Computed values

compound; symmetry; case; method; remark; result; measured
Mo3SeS5; Cm; sheet, 2 layers; HSE06@PBE; -; calculated direct gap E_g,dir 1.747 eV; -
cotunnite-type SnCl2; Pnma; In substituting for Sn, 1 in 8; HSE06@PBE; -; "calculated max. energy gap near E_F 1.716 eV; calculated ε(lowest unoccupied) − ε(highest occupied) 0.942 eV; total magnetic moment per cell 1 μB; maximum local spin moment 0.269 μB"; undoped SnCl2 (Pnma): band gap 3.9 eV
In5GaSe6; Cm; -; r²SCAN+D3(BJ); -; direction-averaged hole mass m_h (harmonic mean) 0.230 m0; -
PdNiGe (palladium nickel germanide); #129; neutral antisite nickel on the germanium sublattice, 24-atom cell; PBEsol; -; "mean outward relaxation of the nearest neighbours around the defect 0.007 Å; maximum host-atom displacement 0.106 Å"; -
WMo; Cmmm; (100) surface, 11.1 Å film; PBE; -; surface energy σ 3.60 J/m²; -
zinc-blende GaP; F-43m; -; PBE+D3; doubtful: it includes the strain energy of another functional's geometry; formation energy per atom -0.44 eV/atom; formation enthalpy -102 kJ/mol (cubic)
Mn2AlB2 MAB phase; -; -; PBEsol; -; "density of states within about 0.2 eV of the Fermi energy 0.533 states/eV per atom; spin polarization near the Fermi level 21.84 %; maximum local spin moment 0.350 μB"; ordered moment 0.71 μB (for Mn, at 1.6 K, by neutron diffraction)
ordered Ge0.375Si0.625; #156; neutral vacant germanium site (site 2 of 3), 32-atom cell, Si-rich; PBE; doubtful: it includes the strain energy of another functional's geometry; ΔE_f 3.14 eV; -
La3ScO6; Amm2; F substituting for O (next to 5 La, 2 O and 1 Sc), 8.33% F; PBEsol; -; "total magnetic moment per cell 1 μB; maximum local spin moment 0.058 μB"; -
La2Bi; I4/mmm; (100) surface, 4.6 Å film; PBEsol; -; electron work function 2.85 eV; -
Co-Ni-Al compound CoNi2Al3; #164; (10-10) facet, 7.0 Å film; PBE; doubtful: it includes the strain energy of another functional's geometry; surface energy σ 2.11 J/m²; -
NaTaN2 (sodium tantalum nitride); #166; (11-20) facet, 6.2 Å film; HSE06@PBE; -; calculated direct gap E_g,dir 2.673 eV; -
Fe-Co-Ni compound Fe3Co2Ni; #123; (110) facet, 4.0 Å film; PBEsol; -; surface energy σ 2.36 J/m²; -
Fe-Cu compound FeCu; #123; -; EAM (force field); -; atomic volume 12.0 Å3/atom; -
Mg2Pb3SnS6 (magnesium lead tin sulfide); #156; neutral vacant magnesium site (site 1 of 2), 36-atom cell; PBE; -; "calculated max. energy gap near E_F 0.494 eV; calculated ε(lowest unoccupied) − ε(highest occupied) 0.494 eV"; -
Al13Os4; C2/m; Sn substituting for Al (site 1 of 7), 3.85% Sn; PBE; -; "cell length a 17.83 Å; unit cell dimension b 4.260 Å; cell length c 7.828 Å; avg. dopant–NN distance (10 neighbors) 2.929 Å; relative variation of the volume per atom 1.324 %"; -
FeTeS; #14; -; PBE; doubtful; density of states within about 0.4 eV of the Fermi energy 0.536 states/eV per atom; -
NaNO2; #44; -; SevenNet-0 (machine-learned potential); -; atomic volume 13.8 Å3/atom; volume 13.00 Å³/atom (30 K, diffraction)
Fe-Sn compound Fe3Sn; -; (0001) thin film, about 8 Å thick; PW91; -; net magnetization 1.69 Bohr magnetons per atom; -
D023 ZrAl3; I4/mmm; -; PBEsol; -; density of states within about 0.4 eV of the Fermi energy 0.263 states/eV per atom; -
Li4SrN2 (lithium strontium nitride); #141; (110) facet, 4.0 Å film; PBEsol; -; electron work function 2.92 eV; -
TiAl2; Cmmm; (010) surface, 6.1 Å film; PBE; doubtful: the k-mesh, or the interpolation on it, may be too coarse; density of states within about 0.2 eV of the Fermi energy 0.436 states/eV per atom; -
Mg3ZnSnSiO8; #160; -; r²SCAN+D3(BJ)-ATM; -; electron effective mass 0.33 m0; -
Ca2NCl (11-20); #166; 7.2 Å film; HSE06@PBE; -; electron affinity 1.46 eV; -
In3AlGaN2As3; #8; -; PBE; -; "maximum zone-centre phonon frequency ω_max of the modelled cell 633.2 1/cm; enthalpy of mixing ΔH_mix from the Cm end members In3Al2N2As3 and In3Ga2N2As3 -14.63 meV per atom"; -
Ti3PdSi4 (titanium palladium silicide); #6; -; MACE-MPA-0 (machine-learned potential); -; "VRH shear modulus G 46.44 GPa; isotropic Young's modulus in the Voigt–Reuss–Hill (VRH) scheme 123.7 GPa; Poisson's ratio (Voigt–Reuss–Hill average) 0.332"; -
Zn2SSe; Pmc21; -; PBE0@PBE; -; calculated direct gap E_g,dir 3.342 eV; -
Hf2ZrTiO8 (hafnium zirconium titanium oxide); #21; substitutional nitrogen impurity at the oxygen site (next to 1 Hf, 1 Ti and 1 Zr), 1 in 32; HSE06; -; "calculated ε(lowest unoccupied) − ε(highest occupied) 2.375 eV; total magnetic moment per cell 1 μB; maximum local spin moment 0.600 μB"; -
HfO2 (hafnium oxide); -; (010) thin film, about 8 Å thick, with Ti for the outermost Hf; PBEsol; -; "average nearest-neighbour interatomic distance 1.942 Å; out-of-plane distance between the outermost atoms 6.508 Å; substituent–host nearest-neighbor distance in the film 1.786 Å"; -
AlBN2 (11-20); #160; 7.1 Å film; PW91; -; calculated direct gap E_g,dir 2.298 eV; -
SrSnP (strontium tin phosphide); #129; (100) facet, 4.3 Å film; revPBE; -; electron work function 2.98 eV; -
Pt-Ni-Cu-Al compound PtNi2CuAl6; #156; (11-20) facet, 4.1 Å film; r²SCAN+rVV10; doubtful: it includes the strain energy of another functional's geometry; surface energy σ 1.80 J/m²; -